Crystal; Space group; System; Theory; Remark; Result; experiment
Ta2NbC3; #71; (0 0 1) face, 19.0 Å thick film; PBE; -; work function 4.15 eV; -
beta-Si3N4; P63/m; neutral Si vacancy, 28-atom cell; PBEsol; doubtful: the moment doesn't fit the electron count, so bands are partly filled on this k-mesh; "net spin moment of the cell 3.695 μB; largest spin moment on one atom 0.652 μB"; -
ordered In0.25Ga0.25Al0.5Sb; #156; neutral In vacancy, periodic cell with 32 atoms; PBEsol; -; calculated gap between filled and empty levels 0.000 eV; -
Hf2ZrCN2; Pm; -; r2SCAN; -; "density of states within about 0.4 eV of the Fermi level 0.255 states/eV per atom; energy of mixing from Hf3CN2 and Zr3CN2 in the P21/m structure 0.700 meV/atom"; -
ordered Zr0.5Ti0.5Si; #26; (0 1 0) face, 5.1 Å thick film; PBEsol; -; "mean distance to the nearest neighbour 2.505 Å; distance between the film's outermost nuclei 4.201 Å; shortest distance between two atoms 2.388 Å"; -
costibite CoSbS; Pmn21; (100) surface, 9.0 Å film; PBEsol; -; "mean distance to the nearest neighbour 2.236 Å; distance between the film's outermost nuclei 7.226 Å; shortest distance between two atoms 2.083 Å"; -
MgZnSnO4; #74; -; SevenNet-l3i5 (machine-learned potential); -; volume 11.9 Å³ per atom; -
BaHCl; P4/nmm; (100) surface, 8.8 Å film; PBE+D3; doubtful: it includes the strain energy of another functional's geometry; surface energy 0.56 J/m²; -
B2 NiMn; #221; (1 1 0) face, 8.1 Å thick film; PBEsol; -; work function 4.69 eV; -
Sc2TiSiO7; #8; neutral Cu at an interstitial site, periodic cell with 33 atoms; PBEsol; -; "net spin moment of the cell 1 μB; largest spin moment on one atom 0.278 μB"; -
MnW3Co2Ni2; #42; -; MACE-MPA-0 (machine-learned potential); -; "shear modulus (Hill average) 98.29 GPa; Young's modulus (Hill average) 258.8 GPa; highest zone-centre vibration of the computed cell 238.7 cm⁻¹"; -
TaReS4; #6; 2D slab, thickness of 2 layers; PBE+D3(BJ); doubtful; ionization potential 5.32 eV; -
InAl2P3; #156; -; PBE0@PBE; -; calculated band gap 2.62 eV; -
Cu2ScInW4O16; C2; -; r2SCAN; doubtful: it includes the strain energy of another functional's geometry; energy of mixing from CuInW2O8 and CuScW2O8 in the C2/c structure 0.249 meV/atom; -
rutile GeO2; -; neutral O vacancy, 48-atom host supercell, O-rich regime; SevenNet-l3i5+D3(BJ) (machine-learned potential); -; formation energy 4.44 eV; -
beta-Co; -; (1 1 1) face, 4.0 Å thick film; PBEsol; -; surface energy 2.41 J/m²; Co (Fm-3m): mean surface energy 1.95 J/m² (solid at melting point)
NiAs-type CrSe; P63/mmc; -; CHGNet 0.3.0 (machine-learned potential); not the ground state; volume 19.3 Å³ per atom; volume 17.69 Å³/atom (diffraction)
ordered ZnS0.5Se0.5; #156; -; PBEsol; -; "calculated widest gap near the Fermi level 1.192 eV; calculated gap between filled and empty levels 1.192 eV"; -
Ge2Al2Se5; P-3m1; sheet, 2 layers; LDA; -; density of states within about 0.2 eV of the Fermi level 0.032 states/eV per atom; -
ScCu2InO4; #12; (0 1 0) face, 8.1 Å thick film; PBEsol+U; -; ionization potential 4.55 eV; -
BiSbSTe2; #160; 2D slab, 1-layer slab; HSE06@PBE; -; calculated smallest direct gap 1.538 eV; -
ordered Ga0.5Al0.5P0.5As0.5; #25; -; r2SCAN; -; "lattice constant a 3.936 Å; lattice constant b 3.936 Å; lattice constant c 5.564 Å"; -
ScInAlN3; Cc; -; PBE; -; "shear modulus (Hill average) 62.67 GPa; Young's modulus (Hill average) 164.8 GPa"; -
orthorhombic NiSi; #62; (1 0 0) face, 10.4 Å thick film; PBE; -; surface energy 2.09 J/m²; -